First-principles data

Within DFT-PBEsol, Ca2AuAgSb4 (space group P-4m2) is found to have a cell volume per atom of 24.1 Å³/atom.

Within DFT (LDA), ordered In₀.₅Ga₀.₅Sb (space group Cm) (Cm-ordered, unlike-pair fraction 39%) is found to have a cell volume per atom of 30.7 Å³/atom.

FeCrMgO₄ (space group C2/c) was studied in PBE+U, where its cell volume per atom equals 11.0 Å³/atom.

When HfN (Fm-3m) is measured, the volume is 11.53 Å³/atom (diffraction). Within PW91, rocksalt hafnium(III) nitride is found to have a cell volume per atom of 11.7 Å³/atom.

Within PET-MAD-S 1.6 (machine-learned potential), HfZrTaN3 (space group P3m1) (at 10 GPa) is found to have a cell volume per atom of 11.1 Å³/atom.

Within DFT-PBEsol, ordered Ge₀.₂₅Si₀.₇₅C (space group Cm) is found to have a cell volume per atom of 10.8 Å³/atom.

Within DFT-PBE, Hf₂SnZrSi₄O₁₆ (space group Immm) (-2.4% biaxial strain parallel to (001)) is found to have a cell volume per atom of 10.1 Å³/atom.

Pb2ScNbO6 (space group P4/mmm) was studied in DFT (r2SCAN), where its cell volume per atom equals 13.5 Å³/atom.